With r²SCAN+U, we obtain for rutile CrO2 (P4_2/mnm, No. 136) a heat of formation of -2.08 eV atom⁻¹. Measurements on it find a formation enthalpy of -599 kJ/mol (298 K, thermochemical tables).
With DFT (r2SCAN), we obtain for Ti2AlC MAX phase (P6_3/mmc, No. 194) a heat of formation of -0.78 eV atom⁻¹.
Calculations on Hf3Co4Si4 (Immm, No. 71) with DFT (r2SCAN) yield a heat of formation of -0.74 eV atom⁻¹.
Calculations on Ba3Ga2N4 (Pnna, No. 52) with hybrid DFT (HSE06) yield a heat of formation of -0.56 eV atom⁻¹.
Calculations on Cu2Te3 (C2/m, No. 12) with rev-vdW-DF2 yield a heat of formation of 0.00 eV atom⁻¹.
Calculations on La3WO7 (Cmcm, No. 63) with hybrid DFT (HSE06) yield a heat of formation of -3.15 eV atom⁻¹.
Calculations on HgIn (R-3m, No. 166) (nonmagnetic calculation) with r²SCAN+rVV10 yield a heat of formation of -0.03 eV atom⁻¹.
Calculations on W5Ge3 (I4/mcm, No. 140) with DFT (r2SCAN) yield a heat of formation of 0.39 eV atom⁻¹.
Calculations on Na2HgS2 (Pbca, No. 61) with r²SCAN+rVV10 yield a heat of formation of -0.92 eV atom⁻¹.
With DFT (r2SCAN), we obtain for Zn2SnGeN4 (I-4, No. 82) a heat of formation of -0.20 eV atom⁻¹.
Calculations on HfGeTe3 (Pnma, No. 62) with DFT (r2SCAN) yield a heat of formation of -0.59 eV atom⁻¹.
Calculations on BaTe3 (P-42_1m, No. 113) with DFT (r2SCAN) yield a heat of formation of -1.07 eV atom⁻¹.